## Fe5CoB2 (space group No. 140)
DFT-r2SCAN results
crystal density: 7.42 g/cm³
energy relative to the most stable decomposition products: 140 meV atom⁻¹
E_coh per atom: 5.15 eV per atom
density of states at the Fermi energy: 0.48 per eV per atom

## gamma-Y2Si2O7 (space group P21/c)
DFT-r2SCAN results
magnetic moment per atom: 0.00 Bohr magnetons per atom

## KO3 (space group No. 140)
r²SCAN+rVV10 results
average volume per atom: 15.8 Å^3/atom
measured: volume = 16.35 Å³/atom (diffraction)

## PdRuF7 (space group No. 11)
r²SCAN+rVV10 results
crystal density: 4.39 g/cm³
energy relative to the most stable decomposition products: 48 meV atom⁻¹
E_coh per atom: 3.65 eV per atom

## GdCuOSe (space group No. 129)
DFT-r2SCAN results
bulk modulus K: 89 GPa

## Cs3Cr2Cl9 (space group No. 160)
DFT-r2SCAN results
largest atomic magnetic moment: 2.64 μB
saturation magnetization: 0.00 T
energy change from FM to the most stable non-FM ordering: -2 meV per magnetic atom

## SrCeN2 (space group Pmmm)
DFT-HSE06 results
calculated bandgap energy: 0.98 eV

## Lu2TaO4(AsO4) (space group I-4m2)
DFT-r2SCAN results
heat of formation: -2.96 eV per atom

## CdPbPo2 (space group P3m1)
HSE06 with spin-orbit coupling results
difference between the direct and fundamental band gaps (HSE06+SOC): 0.38 eV
HSE06 energy gap without minus with spin-orbit interaction: 0.80 eV

## Ca2Pd6Zn11 (space group R-3m)
DFT-r2SCAN results
average volume per atom: 15.9 Å^3/atom

## Gd3SbO7 (space group No. 63)
DFT-r2SCAN results
largest atomic magnetic moment: 6.87 μB
saturation magnetization: 0.00 T
energy change from FM to the most stable non-FM ordering: -3 meV per magnetic atom

## C3H6P2O3 (space group No. 31)
r²SCAN+D4 results
heat of formation: -0.47 eV per atom

## NaCrTiO4 (space group No. 11)
DFT-r2SCAN results
bulk modulus K: 88 GPa

## post-perovskite CaIrO3
DFT-PBE results
bulk modulus K: 159 GPa
measured: bulk modulus = 181 GPa (single crystal, single-crystal compression to 8 GPa)

## PbI2 (space group No. 189)
DFT-PBE results
crystal density: 6.82 g/cm³
energy relative to the most stable decomposition products: 144 meV atom⁻¹
E_coh per atom: 2.38 eV per atom
measured: PbI2 (P-3m1): density = 6.2 g/cm³ (300 K), cohesive energy = 1.97 eV per atom

## TiO2 (space group No. 12)
DFT-PBE results
heat of formation: -3.03 eV per atom
measured: TiO2 (phase not stated): formation enthalpy = -218 kcal/mol (298 K)

## Rb2Mo7O22 (space group No. 1)
DFT-r2SCAN results
crystal density: 3.69 g/cm³
energy relative to the most stable decomposition products: 37 meV atom⁻¹
E_coh per atom: 5.44 eV per atom

## LiLa2H4 (space group No. 139)
DFT-r2SCAN results
crystal density: 5.13 g/cm³
energy relative to the most stable decomposition products: 127 meV atom⁻¹
density of states at the Fermi energy: 0.35 per eV per atom

## Ra2BiTaO6 (space group I4/mmm)
DFT-HSE06 results
magnetic moment per atom: 0.00 Bohr magnetons per atom

## MnBr2 (space group No. 224)
r²SCAN+U+rVV10 results
heat of formation: -1.03 eV per atom
measured: MnBr2 (P-3m1): formation enthalpy = -91 kcal/mol (298 K)

## K2AuAlAs2 (space group Pmma)
DFT-r2SCAN results
heat of formation: -0.53 eV per atom

## Ti3Te4 (space group No. 164)
r²SCAN+D4 results
heat of formation: -0.80 eV per atom

## RuVO4 (space group No. 65)
DFT-PBE results
magnetic moment per atom: 0.00 Bohr magnetons per atom

## Mn7O6Cl2 (space group No. 3)
r²SCAN+U results
heat of formation: -1.82 eV per atom

## Sc4AlAs (space group I4mm)
DFT-r2SCAN results
heat of formation: -0.65 eV per atom

## La3Ti2N5I2 (space group No. 65)
r²SCANh results
calculated bandgap energy: 2.06 eV

## Ba3Al4Ge4 (space group No. 187)
DFT-r2SCAN results
average volume per atom: 30.5 Å^3/atom

## RbScO2 (space group No. 187)
DFT-HSE06 results
heat of formation: -2.50 eV per atom

## Sr2NiH4 (space group Pnma)
DFT-r2SCAN results
magnetic moment per atom: 0.00 Bohr magnetons per atom

## K4Na2TeO6 (space group No. 14)
DD-r²SCANH with spin-orbit coupling results
energy by which the lowest direct gap exceeds the band gap with the DD-r2SCANH functional: 0.00 eV

## La3Tl5 (space group No. 63)
DFT-PBE results
heat of formation: -0.42 eV per atom

## V2Mo2O11 (space group No. 2)
r²SCAN+rVV10 results
bulk modulus K: 99 GPa